{"formula": "NaTl-type ZnLi", "xc": "LDA", "calculated energy gap [eV]": 0.00}
{"formula": "wurtzite ZnS", "case": "-3% (11-20) biaxial strain, out-of-plane dimension fixed", "experimental value": "unstrained ZnS (2H, P63mc): band gap 3.91 eV (2 K, gap at Gamma)", "xc": "GGA-PBEsol", "calculated energy gap [eV]": 2.41}
{"formula": "HgSrO2", "sg": "R-3m", "xc": "r²SCAN", "calculated energy gap [eV]": 2.69}
{"formula": "AlGa2BN4", "sg": "P-42m", "xc": "r2SCANh", "calculated energy gap [eV]": 4.14}
{"formula": "rock-salt NaF", "sg": "Fm-3m", "experimental value": "band gap 11.6 eV (NaCl structure)", "xc": "HSE06@PBE", "calculated energy gap [eV]": 8.44}
{"formula": "wurtzite BP", "sg": "P63mc", "case": "+1% biaxial strain in the (0001) plane", "experimental value": "unstrained BP (F-43m): band gap 2.2 eV (powder, optical spectroscopy)", "xc": "GGA-PBE", "calculated energy gap [eV]": 1.16}
{"formula": "NbTi2CN2", "sg": "I4mm", "xc": "GGA-PBEsol", "calculated energy gap [eV]": 0.00}
{"formula": "cubic AlP", "case": "at 3 GPa", "experimental value": "AlP (F-43m) at ambient pressure: band gap 2.45 eV (300 K, indirect absorption edge)", "xc": "GW (G0W0@PBEsol)", "calculated energy gap [eV]": 2.22}
{"formula": "GaSb", "experimental value": "band gap 0.72 eV (sphalerite, at Γ)", "xc": "r²SCAN", "calculated energy gap [eV]": 0.39}
{"formula": "vacancy-ordered double perovskite Cs2TeI6", "experimental value": "optical gap 1.59 eV (UV-vis reflectance)", "xc": "GLLB-SC", "calculated energy gap [eV]": 2.40}
{"formula": "omega-phase Ti", "case": "(0001)-plane biaxial strain: -1.5%", "experimental value": "unstrained Ti (hexagonal): band gap 0 eV (a metal, no gap)", "xc": "GGA-PBE", "calculated energy gap [eV]": 0.00}
{"formula": "BeTe", "sg": "F-43m", "experimental value": "band gap 2.7 eV (zincblende)", "xc": "GGA-PBE", "calculated energy gap [eV]": 1.91}